DFT results

B1WC gives In3AlSb4 (P-4m2) a calculated band gap of 0.8 eV.
r2SCAN gives In4AlP5 (I-4m2) a formation energy of -0.4 eV per atom.
SevenNet-l3i5 (machine-learned potential) predicts that Hf4CN3 (Amm2) has a shear modulus (Hill average) of 68.59 GPa, a Young's modulus (Hill average) of 187.9 GPa, a Poisson's ratio (Hill average) of 0.369, a longitudinal speed of sound in a polycrystal of 5.088 km/s, a transverse speed of sound in a polycrystal of 2.316 km/s and an elastic Debye temperature of 335.2 K.
PET-OMAD-S (machine-learned potential) gives NbHf5C6 (P-3m1) a shear modulus (Hill average) of 164.6 GPa, a Young's modulus (Hill average) of 401.2 GPa, an elastic constant C11 of 448.0 GPa, an elastic constant C12 of 121.0 GPa, an elastic constant C13 of 146.4 GPa and an elastic constant C33 of 416.4 GPa.
LAK gives Y3Al4Ge2 (P-62m) a formation energy of -0.6 eV per atom.
MACE-MPA-0 (machine-learned potential) gives La2InCu (Fm-3m) (remark: without LO-TO splitting) a highest zone-center phonon of 113 cm⁻¹.
LAK predicts that Pt2MgGa (P4/mmm) (remark: doubtful) has a mean Fermi velocity of 8.314 10⁵ m/s.
vdW-DF2 predicts that hexagonal InN ([11-20] axis strained by -2.4%, remaining dimensions unchanged) has a lowest optical phonon at the zone centre (negative if imaginary) of 80.85 cm⁻¹.
HSE12 gives InScAl3N5 (R3m) (+2.4% strain applied along the [0001] axis) a calculated band gap of 2.9 eV.
LDA gives W2RuNi (P4/mmm) a lowest optical phonon at the zone centre (negative if imaginary) of 110.8 cm⁻¹.
SCAN+rVV10 gives LiAlSe2 (P-3m1) (on the lattice of LiAlS2) a calculated band gap of 2.2 eV. Experiment gives unstrained LiAlSe2 (Pna21) a band gap of 3.6 eV (powder, optical band gap).
r2SCAN predicts that TiNiAgAl (F-43m) (at a pressure of 8 GPa) has a lattice constant a of 6.042 Å, a density of 7.271 g/cm³, a mean distance to the nearest neighbour of 2.616 Å and a mean distance from the Ag site to its 8 nearest neighbours of 2.616 Å.
PBEsol gives Cd2SnGeAs4 (I-4) a lowest optical phonon at the zone centre (negative if imaginary) of 40.51 cm⁻¹, a mean lattice thermal conductivity at 300 K of 6.562 W/(m K), a lattice thermal conductivity across the c axis at 300 K of 6.798 W/(m K), a lattice thermal conductivity along the c axis at 300 K of 6.089 W/(m K) and a mean lattice thermal conductivity at 300 K with a single isotope of each element of 6.641 W/(m K).
LMBJ gives In2GaAlP4 (Cm) ((100) in-plane biaxial strain of -2.4%) a calculated smallest direct gap of 1.994 eV.
PET-OMat-S (machine-learned potential) gives MgHg2ZnS4 (I-42m) a formation energy of -0.6 eV per atom.
vdW-DF3-opt2 predicts that TaWMoRh (P4mm) has a volume of 16 Å³ per atom.